With SCAN, we obtain for the (100) surface of RbNaLi2O2 (Pmn21) (5.2 Å film) (remark: doubtful: it includes the strain energy of another functional's geometry) a specific surface energy of 0.49 J/m².

With PBEsol, we obtain for hydrogen at the nitrogen position (H_N) in Co2Mn2N (No. 65) (1 in 5) a cell parameter a of 5.620 Å, a unit cell dimension b of 6.347 Å, a c lattice constant of 2.748 Å, a mean dopant–neighbour distance over the 6 closest atoms of 1.873 Å and a ΔV/V (per-atom volumes) of -1.093 %.

Calculations on Si-I with PET-OMat-S (machine-learned potential) yield a V/N of 20.4 Å³/atom. In experiments on it, the volume is 20.02 Å³/atom (298 K, diffraction).

Calculations on bismuth at the tellurium position (Bi_Te) in TeZn (No. 216) (1 in 16) with PBE yield a cell parameter a of 6.189 Å, a mean dopant–neighbour distance over the 4 closest atoms of 2.685 Å and a ΔV/V (per-atom volumes) of 0.475 %.